DFT-PBEsol run on AgAuCoSn₂ (space group P3m1, No. 156), alternating spin-up and spin-down (101̄0) planes finished: net magnetic moment μ = 0.0 μB/atom
DFT-PBEsol run on Fe₃Ir₂Ni₅ (space group P3m1, No. 156), -1.5% [0001] uniaxial strain finished: calculated E_gap = 0.0 eV
HSE06+D3 run on SiH4 (space group I-43m), -1.6% biaxial strain in the (111) plane finished: calculated lowest direct band-gap energy E_dir = 8.285 eV
AM05 run on Li8Cu (space group I4/mmm) finished: volume per atom = 17 Å³ per atom
TASK run on ReS₃SeW, 2D sheet (remark: doubtful) finished: work function φ = 4.0 eV
rev-vdW-DF2 run on S₃Sb₄Se₂Te (space group P3m1, No. 156) finished: enthalpy of formation = -0.3 eV per atom
evGW0@PBEsol run on K2CdGeTe4 (space group I-42m) finished: calculated E_gap = 1.7 eV
HISS run on C₁₀H₈Cl₂F₂N₂Pt (space group P1̄, No. 2) finished: calculated lowest direct band-gap energy E_dir = 4.316 eV
Stillinger-Weber (force field) run on ordered CdSe₀.₁₂₅Te₀.₈₇₅ (space group Pmm2, No. 25) (remark: without LO-TO splitting) finished: highest-frequency Γ mode without LO–TO splitting = 230 cm^-1
DFT-r2SCAN run on LuNiZn₄ (space group F4̄3m, No. 216) finished: density of states within about 0.2 eV of the Fermi energy = 0.588 states/eV per atom
SevenNet-l3i5+D3(BJ) (machine-learned potential) run on C22H2F10O2S3 (space group P-1) finished: volume per atom = 13 Å³ per atom [lab value: volume = 12.86 Å³/atom (150 K, diffraction)]
TASK run on HfO₆SnSr₂ (space group Fm3̄m, No. 225), pressure: 10 GPa finished: calculated E_gap = 6.8 eV
DFT (LDA) run on dicobalt boride (space group I4/mcm, No. 140), (001) biaxial strain, ε = -1.2% finished: energy relative to the unstrained structure = 3.850 meV per atom, mean in-plane stress (negative in compression) = -6.616 GPa
DFT-PBEsol run on Al₃GeN (space group Pm3̄m, No. 221), pressure: 12 GPa finished: density of states within about 0.2 eV of the Fermi energy = 0.225 states/eV per atom
HSEsol run on TaMnAl2 (space group P4/mmm) (remark: doubtful: it relaxed to a cell whose proportions differ from the given one's by over 8%) finished: transverse elastic wave velocity in the polycrystal = 3.127 km s⁻¹, elastic Debye temperature θD = 414.8 K
r²SCAN+D3(BJ) run on Hf₂S₂Se₄Sn (space group P3m1, No. 156), pressure: 2 GPa finished: mh* (harmonic average over directions) = 0.292 mₑ